Q: What does r2SCAN give for Pb3O4 (space group P42/mbc)?
A: The electronic part of the relative permittivity at the r²SCAN level is 5.26.

Task: estimate the HSE06+D3 result for FeOCl-type TiNBr.
Answer: E_f -1.53 eV/atom

Experimentally, SrCuScS3 (Cmcm) has a band gap of 2.24 eV (powder, diffuse reflectance).
Task: estimate the DD-r2SCANH with spin-orbit coupling result for SrCuScS3 (space group Cmcm, No. 63).
Answer: calculated energy gap 2.06 eV

Q: What does r2SCAN+rVV10 give for Na2Ti3O7 (space group P21/m, No. 11)?
A: The shear elastic modulus is 47 GPa and the modulus of elasticity in tension is 124 GPa.

Task: estimate the r2SCAN result for PtCrO4 (space group P2/m).
Answer: magnetization M 0.33 Bohr magnetons per atom

Task: estimate the r2SCAN result for CeFe2C2 (space group Fddd) (remark: the magnetic order is undecided).
Answer: maximum local magnetic moment 0.44 μB, spontaneous magnetization 0.11 T, unsigned degree of spin polarisation at EF 14 % and FM stabilisation energy against the most favourable competing order 0.0 meV per magnetic atom

Task: estimate the r2SCAN+U+rVV10 result for WHBr2 (space group Cmcm, No. 63).
Answer: calculated minimum direct band gap 3.25 eV

Q: What does r2SCAN give for Ba2LaTaO6 (space group C2/m, No. 12)?
A: The incompressibility is 132 GPa.

Q: What does r2SCAN give for BaCo2O4 (space group Ama2, No. 40)?
A: The maximum local magnetic moment is 2.53 μB, the spontaneous magnetization is 0.00 T and the FM stabilisation energy against the most favourable competing order is -295 meV per magnetic atom.

Task: estimate the r2SCAN result for CaMn2SbN (space group Cmcm).
Answer: atomic volume 18.3 Å^3/atom

Task: estimate the r2SCAN result for Na6Pt3H10 (space group I4/mmm, No. 139).
Answer: magnetization M 0.00 Bohr magnetons per atom

Task: estimate the r2SCAN result for Zr2FeOs3 (space group P63/mmc, No. 194).
Answer: crystallographic density Dx 13.74 g/cm^3, cohesive energy of the solid 7.11 eV/atom and density of states at the Fermi level 1.007 per eV per atom

Q: What does PBE give for antiperovskite Sr3PbO (space group Pm-3m, No. 221)?
A: The crystallographic density Dx is 5.73 g/cm^3, the decomposition energy ΔEd (compound minus competing phases) is -36 meV per atom, the cohesive energy of the solid is 3.63 eV/atom and the density of states at the Fermi level is 0.01 per eV per atom.

Q: What does r2SCAN give for Hg3F5 (space group I4/mmm, No. 139)?
A: The E_f is -1.53 eV/atom.

Measurements on GeO2 (phase not stated) find a density of 4.228 g/cm³ (given as specific gravity). Measurements on GeO2 (tetragonal, P42/mnm) find a cohesive energy of 4.9919 eV per atom (0 K).
Q: What does r2SCAN+rVV10 give for GeO2 (space group Pnma, No. 62)?
A: The crystallographic density Dx is 5.81 g/cm^3, the decomposition energy ΔEd (compound minus competing phases) is 75 meV per atom and the cohesive energy of the solid is 5.08 eV/atom.

Task: estimate the r2SCAN+rVV10 result for Ta2WNiSe (space group P4/nmm, No. 129).
Answer: crystallographic density Dx 13.62 g/cm^3, decomposition energy ΔEd (compound minus competing phases) 115 meV per atom, cohesive energy of the solid 6.87 eV/atom and density of states at the Fermi level 0.43 per eV per atom